compound  symmetry  case  lab value  theory  remark  result
AuAgGa2  #225  at a pressure of 3 GPa  -  r2SCAN+D3(BJ)  -  density of states within about 0.2 eV of the Fermi energy 0.352 states/eV per atom; Fermi-surface average of v_F 11.96 10⁵ m/s
AlGaF6  #148  (0001) in-plane biaxial strain of +1.5%  -  DFT-PBE  -  theoretical lowest direct bandgap 5.661 eV
MoCo2  Fd-3m  -  -  rev-vdW-DF2  -  density of states within about 0.2 eV of the Fermi energy 1.736 states/eV per atom; spin polarization P close to the Fermi level -14.89 %; maximum site-projected spin moment 0.473 Bohr magnetons
L12 LaPd3  Pm-3m  -2% biaxial strain in the (001) plane  -  DFT-PBEsol  -  density 10.86 g/cc; average nearest-neighbor distance ⟨d_NN⟩ 2.876 Å; minimum distance from La to its nearest neighbors 2.876 Å; first-shell La bond distance (max.) 2.936 Å; out-of-plane strain normal to (001) 2.060 %
AgAl  #187  (0001) in-plane biaxial strain of -1%  unstrained AgAl (R-3m): volume = 17.18 Å³/atom (diffraction)  EAM (force field)  doubtful: it relaxed to a cell whose proportions differ from the given one's by over 8%  volume per atom 16.7 Å^3/atom
Cr2AlB2  Cmmm  +1% biaxial strain in the (100) plane  -  PET-OMat-S (machine-learned potential)  -  volume per atom 9.6 Å^3/atom
ferroelectric orthorhombic ZrO2  -  (001) in-plane biaxial strain of -3%  -  r2SCAN+rVV10  doubtful  hole effective mass (harmonic mean over directions) 1.545 m_0
LuOs3B2  #191  -  -  DFT-PBEsol  -  density of states within about 0.2 eV of the Fermi energy 0.493 states/eV per atom
B11 TiAg  -  uniaxially strained by +1.5% along [100]  -  DFT-PBE  -  density of states within about 0.2 eV of the Fermi energy 0.424 states/eV per atom; Fermi-surface average of v_F 4.319 10⁵ m/s
MnS2  #58  uniaxially strained by +1.5% along [100]  -  DFT-PBE  doubtful  density of states within about 0.2 eV of the Fermi energy 0.231 states/eV per atom
In2GaAl4Sb7  #44  -  -  PET-OMAD-S (machine-learned potential)  -  bulk modulus K 47 GPa
Si2CO6  #5  -  -  HSEsol  -  theoretical electronic band gap 8.13 eV
Na3H6TaO7  #146  (0001) in-plane biaxial strain of +1.6%  -  DFT (r2SCAN)  -  theoretical lowest direct bandgap 5.137 eV
TaSbO5  #10  -  -  DFT-PBEsol  -  hole effective mass (harmonic mean over directions) 1.575 m_0
Hf2Se3S  -  sheet, +1.6% uniaxial strain along a shortest lattice vector  -  PBE0@PBE  -  theoretical lowest direct bandgap 2.154 eV
In3AlP3Sb  #38  -  -  DFT (r2SCAN)  -  transverse elastic wave velocity in the polycrystal 2.710 km s⁻¹; Debye temperature from elastic constants 301.3 K
Hf5ZrN6  P-6m2  -  -  PET-MAD-S 1.6 (machine-learned potential)  -  volume per atom 11.6 Å^3/atom
BSb  -  isolated sheet  -  WC  -  theoretical lowest direct bandgap 0.332 eV
Ge2TeSe  #26  -  -  DFT (LDA)  -  hole effective mass (harmonic mean over directions) 0.300 m_0
LiBaLaTeO6  #216  -  -  PET-OMAD-S (machine-learned potential)  -  volume per atom 13.2 Å^3/atom
La3FeAl2O9  P4/mmm  -2% biaxial strain in the (110) plane  -  DFT-PBEsol  -  volume per atom 10.5 Å^3/atom
LiPSe2  #9  (100) in-plane biaxial strain of +1.6%  -  PET-OMAD-S (machine-learned potential)  -  volume per atom 20.6 Å^3/atom
CoNiTi2O6  #146  -  -  PBE+U  -  magnetic moment 0.00 Bohr magnetons per atom
PbZnS2  #166  at a pressure of 2 GPa  -  PW91  -  volume per atom 20.7 Å^3/atom
NbNO  #109  at a pressure of 4 GPa  -  GLLB-SC  -  electron effective mass 0.51 m_0
B1 LiCl  -  (001) in-plane biaxial strain of -1%  LiCl (Fm-3m): highest zone-centre phonon = 201 cm⁻¹ (film, far-infrared transmission)  PBE+D4  without LO-TO splitting  maximum zone-center phonon frequency (no LO-TO splitting) 219 1/cm
GaN  -  sheet  -  DFT-PBE  -  ionization potential (IP) 5.30 eV
ZnSiO3  #12  -  -  PBE+D3(BJ)  -  average of the 5 shortest interatomic distances from the Zn site 2.066 Å
Cs2LiSbCl6  #225  at a pressure of 4 GPa  -  PBE0  -  theoretical lowest direct bandgap 4.957 eV
Ga3Al3Bi2N4  #8  -  -  DFT-PBEsol  -  average of the 4 shortest interatomic distances from the Bi site 2.844 Å
NiAg11Sn3Sb  #6  (100) in-plane biaxial strain of -2%  -  MACE-MPA-0 (machine-learned potential)  -  volume per atom 18.8 Å^3/atom
CuInBr4  #12  at a pressure of 0.5 GPa  -  PBE+D3(BJ)  doubtful  hole effective mass (harmonic mean over directions) 1.874 m_0